Calculated properties

ZrMoTe2S2 (P-3m1); rev-vdW-DF2; atomic volume 23.9 Å^3/atom
orthorhombic GaN5Th3 (#62), non-spin-polarized; r2SCANh; atomic volume 14.6 Å^3/atom
orthorhombic beryllium fluoride (BeF2) (#36); r2SCAN+rVV10; atomic volume 10.1 Å^3/atom; vs measured: BeF2 (P6222): volume = 12.43 Å³/atom (diffraction)
triclinic Cu4O12SbTa2Zn (#1); r2SCAN+U; atomic volume 10.9 Å^3/atom